First-principles data

1. Ge2SiN4 (P21/m): PET-OMAD-S+D3(BJ) (machine-learned potential) V/N 11.6 Å³/atom
2. ScIn2AlO6 (R3), +1% uniaxial strain along [0001]: MACE-MPA-0 (machine-learned potential) V/N 11.7 Å³/atom
3. CdHgZn2S4 (P3m1), at 4 GPa: DFT (PBE) V/N 21.9 Å³/atom
4. Ni5Ga3 (Cmmm): DFT (r2SCAN) V/N 11.5 Å³/atom; vs experiment: volume = 11.92 Å³/atom (diffraction)
5. Ho5CoPb3 (P63/mcm): DFT (PBE) V/N 26.7 Å³/atom
6. Ti2GaAl (P4/mmm), +1.5% biaxial strain in the (001) plane: DFT (PBEsol) V/N 15.7 Å³/atom
7. ordered Zn0.25Cd0.75O (P-43m): PET-OMat-S+D3(BJ) (machine-learned potential) V/N 15.4 Å³/atom
8. Al3PAs2 (P3m1), at 2 GPa: r2SCAN+D3(BJ) V/N 21.3 Å³/atom
9. AuScO2 (R-3m): DFT (PBEsol) V/N 13.6 Å³/atom
10. CdSnO3 (C2/m), -1% biaxial strain in the (001) plane: DFT (LDA) V/N 13.4 Å³/atom
11. YHg (Pm-3m): DFT (PBEsol) V/N 24.6 Å³/atom; vs experiment: volume = 24.92 Å³/atom (diffraction)
12. ideal β-cristobalite SiO2: Vashishta (force field) V/N 17.3 Å³/atom; vs experiment: volume = 15.04 Å³/atom (diffraction)